Crystal & Space group & System & Method & Net magnetic moment [μB/atom] & measured \\
\hline
cubic strontium nickel tungstate & - & - & WC & 0.20 & - \\
Fe3Co3Pt2 & Pmmm, orthorhombic & under uniaxial strain of +0.75% in the [100] direction & LDA & 1.60 & - \\
HCrO2 & Cmcm, orthorhombic & - & LDA & 0.75 & - \\
alpha-cesium chromium trichloride & P63/mmc, hexagonal & FM & r²SCAN & 0.80 & - \\
MnP-type FeAs & Pnma & - & WC & 0.00 & - \\
MnCoB2 & Pmn21, orthorhombic & - & GGA-PBEsol & 0.47 & Co0.5Mn0.5B (alloy, Pnma): saturation moment per atom 0.4245 μB (VSM) \\
dinickel silicide & I4/mmm, tetragonal & fixed Pt2Si cell & GGA-PBE & 0.00 & - \\
WVS4 & P-6m2, hexagonal & +3% shear deformation between [0001] and [11-20] & PBE+D3(BJ) & 0.13 & - \\